HSE06 gives BiNbO4 in I41/a a theoretical direct band gap of 4.34 eV and a volumetric mass density of 7.58 g/cm3. In the lab, BiNbO4 (phase not stated) shows a density of 7.297 g/cm³ (from XRD lattice parameters). In the lab, BiNbO4 (P-1) shows an optical gap of 3.36 eV (at an unstated temperature, by diffuse reflectance, on a polycrystal).